1. HgCd3STe3 [R3m]: LDA V/N 30.9 A^3/atom
2. CTiV [P-3m1], 2 + 2 superlattice: TM V/N 11.8 A^3/atom
3. TiRuAgPt [Pmmm]: r²SCAN V/N 15.0 A^3/atom
4. MgCo2B2 [I4/mmm]: TM V/N 9.5 A^3/atom
5. L10 iron platinum [P4/mmm], +3% [100] uniaxial strain: AM05 V/N 13.5 A^3/atom; vs lab value: unstrained FePt (P4/mmm): volume = 13.80 Å³/atom (diffraction)
6. Hg2SnGeP4 [I-4]: HSE06 V/N 23.8 A^3/atom
7. Ga3AlPN3 [Pm], +1.6% [100] uniaxial strain: SG4 V/N 13.1 A^3/atom
8. LaAuO2 [R-3m], pressure: 12 GPa: TM V/N 17.5 A^3/atom